Simulation summary

| compound | space group | system | method | remark | result | observed |
|---|---|---|---|---|---|---|
| NaCl-type CdTe | - | under biaxial strain of -0.5% in the (001) plane | r2SCAN meta-GGA | - | volume 28.0 Å³/atom | unstrained CdTe (F-43m): volume 34.01 Å³/atom (diffraction) |
| NaCl-type SnSe | - | - | DFT (PBEsol) | - | density 6.256 g/cm³; mean distance to the nearest neighbour 2.971 Å; lattice constant a 5.943 Å; mean distance from the Sn site to its 6 nearest neighbours 2.971 Å | a = 6.023 Å (NaCl type); SnSe (orthorhombic, Pnma): density 6.18 g/cm³ |
| As2S3 | - | ultrathin sheet | DFT (PBEsol) | - | ionization energy 5.60 eV | - |
| NiCoHf3Si3 | No. 38 | under biaxial strain of -0.8% in the (001) plane | DFT (PBE) | - | lattice constant a 12.74 Å; lattice constant b 3.799 Å; lattice constant c 10.00 Å; density 10.12 g/cm³; mean distance to the nearest neighbour 2.445 Å; shortest distance from Hf to its first shell of neighbours 2.656 Å | - |
| ordered AlP0.25As0.5Sb0.25 | No. 25 | - | DFT (PBEsol) | - | volume 23.7 Å³/atom | - |
| TiRb3F7 | No. 127 | -1.5% strain applied along the [100] axis | DFT (PBE) | - | volume 18.8 Å³/atom | unstrained TiRb3F7 (P4/mbm): volume 18.28 Å³/atom (diffraction) |
| KLaPdO3 | C2/m | +1.6% biaxial strain in the (010) plane | DFT (PBE) | - | lattice constant a 13.72 Å; lattice constant b 3.978 Å; lattice constant c 7.748 Å; density 5.416 g/cm³; mean distance to the nearest neighbour 2.239 Å; shortest distance from Pd to its first shell of neighbours 2.011 Å | - |
| In2YN3 | No. 71 | - | WC | - | hole mass (harmonic mean over directions) 0.448 m_e | - |
| Ta2Si3C5 | No. 119 | ε_biax = +1.6% in the (001) plane, all other strains zero | PET-OMAD-S (machine-learned potential) | - | energy relative to the unstrained cell 8.279 meV/atom; mean in-plane stress, positive in tension 6.768 GPa | - |
| A15 Cr3Si | - | pressurized to 16 GPa | DFT (PBE) | - | volume 10.9 Å³/atom | Cr3Si (Pm-3n) at ambient pressure: volume 11.81 Å³/atom (diffraction) |
| CdSb | F-43m | - | PW91 | - | density of states within about 0.2 eV of the Fermi level 0.866 states/eV per atom; mean Fermi velocity 5.724 10⁵ m/s | - |
| diamond (C) | - | ε_biax = +1% in the (111) plane, all other strains zero | DFT (PBE) | - | lowest optical phonon at the zone centre (negative if imaginary) 1262 cm⁻¹ | - |
| MgO | Fm-3m | - | rigid-ion Morse (force field) | - | longitudinal speed of sound in a polycrystal 9.293 km/s; transverse speed of sound in a polycrystal 5.363 km/s; elastic Debye temperature 836.1 K | longitudinal speed of sound 9.661 km/s (periclase, polycrystal, 298 K, ultrasonic interferometry), transverse speed of sound 6.05 km/s (Voigt-Reuss-Hill average of measured elastic constants), Debye temperature 946 K (periclase, single crystal) |
| wurtzite Si0.5Ge0.5 | No. 186 | -3% strain applied along the [11-20] axis | DFT (PBEsol) | doubtful: the gap is so narrow that the bands may be crossed or inverted | theoretical band gap 0.09 eV | Si0.5Ge0.5 (alloy, amorphous): optical gap 1.43 eV (film, hydrogenated a-Si,Ge:H, about 50 at.% Ge, magnetron sputtered, Tauc plot) |
| Al2CoTi | No. 225 | fixed FeCoAl2 cell | DFT (PBE) | - | density of states within about 0.2 eV of the Fermi level 0.972 states/eV per atom; mean Fermi velocity 1.793 10⁵ m/s; spin polarisation near the Fermi level 82.22 %; elastic constant C11 210.6 GPa; elastic constant C12 275.2 GPa; elastic constant C44 89.08 GPa | - |
| ordered Hf0.5Ti0.5O2 | No. 30 | - | PBE0 | - | theoretical band gap 5.50 eV | Hf0.5Ti0.5O2 (orthorhombic, Pbcn): optical gap 3.42 eV (nanostructure, nanocrystalline sputtered film, allowed indirect transition, optical transmission) |